[DFT (PBE)] ordered Hf0.5Ti0.5O2 (space group Pmmm): volume = 11.9 Å^3/atom
[DFT-LDA] Ag3Sn (space group Pmmn): volume = 17.6 Å^3/atom; vs experiment: volume 18.49 Å³/atom (diffraction)
[PBE+D3(BJ)] SnPtS4 (space group C2/m): volume = 20.4 Å^3/atom
[PET-OMAD-S (machine-learned potential)] Sn (space group P63/mmc): volume = 34.8 Å^3/atom; vs experiment: Sn (I41/amd): volume 27.05 Å³/atom (diffraction)
[r2SCAN meta-GGA] Rb4B4Se5S7 (space group P1): volume = 25.3 Å^3/atom
[rev-vdW-DF2] rhombohedral graphite (carbon) (space group R-3m) (remark: doubtful: the pseudopotential, basis or grid may have caused an error): volume = 8.7 Å^3/atom; vs experiment: volume 8.74 Å³/atom (diffraction)
[SevenNet-l3i5+D3(BJ) (machine-learned potential)] Ca2HfSnO6 (space group P21/c): volume = 12.7 Å^3/atom
[MACE-MPA-0 (machine-learned potential)] Ti3InO6 (space group R3): volume = 11.3 Å^3/atom
[DFT (PBEsol)] LiBO2 (space group P21/c): volume = 9.3 Å^3/atom; vs experiment: volume 9.26 Å³/atom (diffraction)
[DFT-LDA] NiCu5 (space group C2/m): volume = 10.9 Å^3/atom
[DFT (PBEsol)] zirconia (ZrO2) (space group C2/m): volume = 14.7 Å^3/atom; vs experiment: ZrO2 (P21/c): volume 11.88 Å³/atom (diffraction)
[DFT (PBEsol)] antifluorite Li2S (space group Fm-3m): volume = 15.1 Å^3/atom; vs experiment: volume 15.62 Å³/atom (diffraction)
[Tersoff (force field)] diamond-cubic Ge (space group Fd-3m): volume = 22.6 Å^3/atom; vs experiment: volume 22.64 Å³/atom (298 K, diffraction)
[r2SCAN meta-GGA] alpha-LiFeO2-type lithium indium oxide: volume = 10.9 Å^3/atom
[Stillinger-Weber (force field)] Hg4Te3Se (space group P-43m): volume = 32.2 Å^3/atom
[DFT (PBE)] AuNi3Sn4 (space group P2/m): volume = 19.3 Å^3/atom
[MACE-MPA-0 (machine-learned potential)] zinc-blende ZnS (space group F-43m): volume = 20.2 Å^3/atom; vs experiment: volume 19.78 Å³/atom (diffraction)
[DFT (PBEsol)] ordered Si0.5Ge0.25Sn0.25 (space group R3m): volume = 24.0 Å^3/atom
[DFT (PBE)] ferroelectric lithium niobate: volume = 10.9 Å^3/atom; vs experiment: volume 10.61 Å³/atom (293 K, diffraction)
[DFT (PBE)] AlB2-type titanium diboride: volume = 8.6 Å^3/atom; vs experiment: volume 8.55 Å³/atom (diffraction)
[SevenNet-0 (machine-learned potential)] Y3GaO6 (space group R3): volume = 13.6 Å^3/atom
[DFT (PBE)] InGa5N6 (space group Pm): volume = 12.4 Å^3/atom
[SevenNet-l3i5 (machine-learned potential)] Li2ZnSi3 (space group P3m1): volume = 15.6 Å^3/atom
[DFT (PBEsol)] ZrSiGe2O8 (space group P2/m): volume = 9.8 Å^3/atom